[r²SCAN] HfNb3C2N2 (space group P-6m2, No. 187): elastic tensor component C33 = 634.0 GPa, elastic tensor component C44 = 92.23 GPa
[GFN1-xTB (tight binding)] TiO2 (anatase), (001) in-plane biaxial strain of +1.2%: mean atomic volume = 10.2 Å³ per atom; vs lab value: unstrained TiO2 (I41/amd): volume 11.36 Å³/atom (diffraction)